crystal  space group  case  method  remark  result  experiment
YOsSi  Pnma  -  DFT (r2SCAN)  -  volume 17.9 Å³/atom  -
MgZnS2  P-4m2  -  hybrid DFT (HSE06)  -  net spin moment 0.00 μB/atom  -
BeCdGe2Sb4  I-4  (101) surface  DFT (r2SCAN)  may be polar  surface formation energy 0.62 J/m^2  -
Sc2GeO5  C2/c  -  DFT (r2SCAN)  -  modulus of rigidity 67 GPa; tensile modulus 176 GPa  -
Sr4Zn3Si5  P-6m2  (10-12) surface  DFT (r2SCAN)  -  surface formation energy 0.88 J/m^2  -
MnFe4Ga  P-1  -  DFT (r2SCAN)  -  density 7.70 g/cm^3; energy relative to competing phases 50 meV atom⁻¹; E_coh 4.17 eV per atom; D(EF) 0.57 per eV per atom  -
scheelite-type ZrGeO4  -  (114) surface  r2SCAN+rVV10  -  surface formation energy 1.58 J/m^2  -
α-Zn2V2O7  -  -  r2SCAN, at 300 K with vibrations  -  phonon-corrected volume V at 300 K from the r2SCAN meta-GGA 13.24 Å³/atom  Zn2V2O7 (C2/m): volume 12.71 Å³/atom (diffraction)
Sc2TiIr5B2  P4/mbm  -  DFT (r2SCAN)  -  modulus of rigidity 135 GPa; tensile modulus 344 GPa  -
Fe6Ge2B  P-62m  -  DFT (r2SCAN)  -  net spin moment 1.52 μB/atom  -
Fe4Ge  I4/m  -  DFT (r2SCAN)  -  E_form -0.03 eV per atom  -
Sc2WO6  P321  -  DFT (r2SCAN)  -  E_form -3.21 eV per atom  -
Ti2Ge3Si  Amm2  spin-orbit: if heavy  r2SCAN with the coupling to phonons  -  Sommerfeld constant from r2SCAN with any spin-orbit coupling correction included 4.16 mJ/(mol K²)  -
TaNb2B2  P4/mbm  -  DFT (r2SCAN)  -  net spin moment 0.00 μB/atom  -
Zr4NbC5  C2/m  -  DFT (r2SCAN)  -  volume 12.7 Å³/atom  -
Zr4Os2In5  P2/m  -  DFT (r2SCAN)  -  E_form -0.42 eV per atom  -